Within r2SCAN+D3(BJ), tungsten molybdenum selenide (W2MoSe6) (space group P-6m2, hexagonal) (at 2 GPa) is found to have a volumetric strain of -4.014 %.

C16H11BrO (space group P2_1/c, monoclinic) was studied in HSE06+D3, where its calculated lowest direct bandgap equals 2.759 eV and its harmonic mean of the directional hole effective masses equals 4.266 m_e.

WSn2S4Se2 (space group P-6m2, hexagonal) was studied in HSE06+D3(BJ), where its calculated band gap equals 0.36 eV.

Cu7Cd intermetallic (space group Fm-3m, cubic) was studied in HSE06 (remark: doubtful: it includes the strain energy of another functional's geometry), where its formation energy equals 0.05 eV atom⁻¹.

Within HSE06, SrMgPd2Hg intermetallic (space group I-4m2, tetragonal) is found to have a bulk modulus B0 of 62 GPa.

Within PET-OMat-S (machine-learned potential), LaNiO3 (space group Imma) is found to have a volume per atom of 11.7 Å³ per atom. Experimentally, LaNiO3 (R-3c) has a volume of 11.25 Å³/atom (diffraction).

Within rev-vdW-DF2, Hf2S3Se (space group C2/m, monoclinic) is found to have a harmonic mean of the directional hole effective masses of 0.317 m_e.

Within r²SCAN, niobium hafnium tantalum silicide (NbHf2TaSi4) (space group Pmmm, orthorhombic) is found to have a formation energy of -0.34 eV atom⁻¹.

Within PBEsol, ZrFeS2 (space group Pmma) (remark: not the ground state) is found to have an average DOS within approximately ±0.2 eV of the Fermi level of 0.689 states/eV per atom, a spin polarization near the Fermi level of -29.34 % and a largest on-site spin moment of 2.523 Bohr magnetons.

IrPd2 intermetallic (space group I4/mmm, tetragonal) was studied in r²SCAN, where its average DOS within approximately ±0.2 eV of the Fermi level equals 1.672 states/eV per atom, its average Fermi velocity equals 3.318 10⁵ m/s, its modulus of rigidity (Hill average) equals 89.74 GPa, its VRH-averaged elastic modulus E equals 239.1 GPa, its elastic stiffness constant C11 equals 374.2 GPa and its elastic stiffness constant C12 equals 157.8 GPa.

lutetium niobium oxide (Lu3NbO7) (space group Pnma, orthorhombic) (keeping the La3NbO7 lattice) was studied in r²SCAN, where its min. optical phonon freq. at Γ (imag. as negative) equals -70.18 cm^-1.

Ga2Se2S (space group R3m, rhombohedral) was studied in HSE06 (remark: doubtful: the cells may differ in a second way, such as a distortion that only some of them made, so their differences needn't come from the stated change), where its calculated band gap equals 1.89 eV.

titanium vanadium platinum selenide (TiVPtSe6) (space group Cm, monoclinic) was studied in rev-vdW-DF2, where its calculated band gap equals 0.00 eV.

hafnium tin oxide (Hf3SnO8) (space group R-3m, rhombohedral) (at 15 GPa) was studied in r²SCAN, where its length of lattice vector a equals 3.489 angstrom, its cell parameter along the c axis equals 34.75 angstrom, its ρ equals 10.64 g cm⁻³, its average nearest-neighbor distance equals 2.142 angstrom and its ⟨dNN⟩ (Sn site, 8-fold coordination) equals 2.155 angstrom.

magnesium cadmium telluride (MgCdTe2) (space group Amm2, orthorhombic) was studied in PET-MAD-S 1.6 (machine-learned potential), where its bulk modulus B0 equals 20 GPa.

Within TM, AuCuAs2O2Se2 (space group P-4m2, tetragonal) is found to have a volume per atom of 15.2 Å³ per atom.

Within mBEEF, Cs2BiF6 (space group Fm-3m) (remark: doubtful: the average over energy may be far from the value at the Fermi level itself, and can even change the other way) is found to have an average DOS within approximately ±0.2 eV of the Fermi level of 0.555 states/eV per atom.

Ag2HgGeSe2Te2 (space group Fmm2, orthorhombic) was studied in LDA, where its calculated band gap equals 0.00 eV.

Within HSE06, Mg2LaSbO6 (space group R3, rhombohedral) is found to have a volume per atom of 12.1 Å³ per atom.

Ni3Pd3InSn intermetallic (space group Pm, monoclinic) (-1% biaxial strain parallel to (010)) was studied in r²SCAN, where its length of lattice vector a equals 5.435 angstrom, its b-axis lattice constant equals 4.431 angstrom, its cell parameter along the c axis equals 5.459 angstrom, its ρ equals 10.60 g cm⁻³, its average nearest-neighbor distance equals 2.634 angstrom and its minimum distance from In to its nearest neighbors equals 2.660 angstrom.

Within PBEsol, scandium bismuth sulfide (Sc2BiS) (space group R-3m, rhombohedral) is found to have an average DOS within approximately ±0.2 eV of the Fermi level of 0.614 states/eV per atom, an average Fermi velocity of 3.922 10⁵ m/s, a modulus of rigidity (Hill average) of 39.09 GPa, a VRH-averaged elastic modulus E of 101.5 GPa, an elastic stiffness constant C11 of 122.5 GPa and an elastic stiffness constant C12 of 48.46 GPa.

Within PBEsol, Ag2CdGeTe3Se (space group Cm, monoclinic) is found to have a min. optical phonon freq. at Γ (imag. as negative) of 26.76 cm^-1.

Within r²SCAN, Cr13CoIr2 (space group P4/mmm) (remark: doubtful; without LO-TO splitting) is found to have a highest-frequency Γ mode without LO–TO splitting of 314 cm^-1.

Within r²SCAN, CsLiTeSe (space group P3m1, trigonal) is found to have an electron band mass of 0.40 m_e.

Bi3SbS3 (space group P2_1/m, monoclinic) (+1% biaxial strain parallel to (100)) was studied in PBEsol, where its volume per atom equals 30.1 Å³ per atom.

Within MACE-MPA-0 (machine-learned potential), SrNiPdGeSi (space group Pma2, orthorhombic) is found to have a formation energy of -0.62 eV atom⁻¹.

Within PBEsol, Cd3ZnS3Te (space group P3m1) (-2% uniaxial strain along [11-20]) is found to have a volume per atom of 25.3 Å³ per atom.

lead mercury telluride (Pb3HgTe4) (space group P4/mmm, tetragonal) was studied in r²SCAN, where its volume per atom equals 33.4 Å³ per atom.

Within PET-OMat-S (machine-learned potential), Cd2Pb3S3Se2 (space group R-3m, rhombohedral) (remark: without LO-TO splitting) is found to have a highest-frequency Γ mode without LO–TO splitting of 233 cm^-1.

Within r²SCAN, CuGe2O5 (space group P-1, triclinic) is found to have a magnetic moment of 0.12 μ_B/atom.

Within OFR2, tungsten silicide (WSi2) (space group Cmcm, orthorhombic) is found to have an average DOS within approximately ±0.2 eV of the Fermi level of 0.306 states/eV per atom.

Within r²SCAN, CaAgBi intermetallic (space group P-6m2, hexagonal) is found to have a ρ of 7.182 g cm⁻³, an average nearest-neighbor distance of 2.984 angstrom, a length of lattice vector a of 4.812 angstrom, a cell parameter along the c axis of 12.35 angstrom and a ⟨dNN⟩ (Bi site, 3-fold coordination) of 2.805 angstrom.